When IrCu3 in Pm-3m is calculated with DFT-LDA, the calculated band gap is 0.0 eV.
When KRb2CuO2 in I4/mmm is calculated with DD-r²SCANH, the calculated band gap is 4.0 eV.
We ran HSE06 hybrid DFT on GaAlN2 in R-3m and found that its calculated band gap is 3.4 eV.
When BiLi₂SbSe₄ in #10 is calculated with GW (G₀W₀@HSE06), the calculated band gap is 1.5 eV.
We ran HSE03 on AgTi in #51 (+2.4% (010) biaxial strain, out-of-plane dimension fixed) and found that its calculated band gap is 0.0 eV.
We ran HSE06 hybrid DFT on Mg₂SbH in #129 and found that its calculated band gap is 0.0 eV.
We ran r²SCAN+SOC on Mn₂Ge in #194 and found that its calculated band gap is 0.0 eV.
We ran HSE06 hybrid DFT on Hg₄Si₃GeTe₄ in #156 and found that its calculated band gap is 0.0 eV.
When NaCsSeF₆ in #149 (ε_biax = +1% in the (0001) plane) is calculated with r2SCAN meta-GGA, the calculated band gap is 4.8 eV.
We ran HSE06 hybrid DFT on Zn2SeTe in R3m and found that its calculated band gap is 1.5 eV. As measured, ZnSe0.5Te0.5 (alloy, F-43m) has a band gap of 2.12 eV.
When BiSb₃SeTe₅ in #8 is calculated with evGW0@r²SCAN, the calculated band gap is 0.3 eV.
When wurtzite magnesium telluride is calculated with HSEsol, the calculated band gap is 3.2 eV. When it is measured, the band gap is 3.49 eV (β, wurtzite, direct).
We ran HSE06 hybrid DFT on TiCrCN in #160 (under an applied pressure of 7.5 GPa) and found that its calculated band gap is 0.0 eV.
When CaSr₂BaTe₄ in #10 is calculated with HSE06 hybrid DFT, the calculated band gap is 2.4 eV.
We ran r2SCAN meta-GGA on Y₄As₃S in #65 and found that its calculated band gap is 0.0 eV.
When CdK₂Br₂Cl₂ in #12 (-2.25% (001) biaxial strain, out-of-plane dimension fixed) is calculated with DD-r²SCANH, the calculated band gap is 6.4 eV.
We ran optB86b-vdW on GaAl4AsSb4 in R3m (-1.5% biaxial strain in the (0001) plane) and found that its calculated band gap is 0.0 eV.
When In₇PAs₆ in #160 (under an applied pressure of 6 GPa) is calculated with HISS+SOC, the calculated band gap is 1.3 eV.
When Sn₂Al₃RhLa₃ in #189 is calculated with HSE06 hybrid DFT, the calculated band gap is 0.0 eV.
When A15 Mo3Sn in Pm-3n (-3% biaxial strain in the (001) plane) is calculated with DFT (PBEsol), the calculated band gap is 0.0 eV.
When ZnTi₂Ge₃ in #38 is calculated with HSE12s, the calculated band gap is 0.0 eV.
We ran DD-r²SCANH on TiCdBaSe₄ in #125 and found that its calculated band gap is 3.1 eV.
We ran HISS+SOC on Ca₄GeS₅ in #79 and found that its calculated band gap is 3.3 eV.
When rock-salt silver chloride in #225 (+0.8% uniaxial strain parallel to [111]) is calculated with HSE06 hybrid DFT (remark: doubtful: the pseudopotential, basis or grid may have caused an error), the calculated band gap is 1.8 eV. When unstrained AgCl (Fm-3m) is measured, the band gap is 3.0 eV.